Calculated properties

We ran r²SCAN+rVV10 on RbTaPdAs2 (space group P3m1) and found that its formation energy per atom is -0.5 eV atom⁻¹.
We ran r²SCAN+rVV10 on tetragonal CsTi2As2H (space group P4/mmm) and found that its volume is 22 Å^3/atom.
When α-zirconium nitride iodide is calculated with r²SCAN+rVV10, the static ε_r is 16.
When CaSnN2 (space group R-3m) is calculated with HSE06, the calculated lowest direct bandgap is 2.83 eV. Experimentally, it has a band gap of 2.3 eV (UV-vis diffuse reflectance).
We ran r²SCAN+rVV10 on tetragonal CsBrF (space group I4/mmm) and found that its density is 4.31 g/cm^3 and its atomization energy per atom is 3.05 eV atom⁻¹.
When NO2Cl (space group P21) is calculated with optB86b-vdW, the E_compound − E_competing phases is 30 meV per atom.
When glaserite-type K3ScV2O8 is calculated with HSE06, the calculated lowest direct bandgap is 4.80 eV.
When RhSi3As3 (space group Cm) is calculated with HSE06, the calculated E_g is 1.2 eV.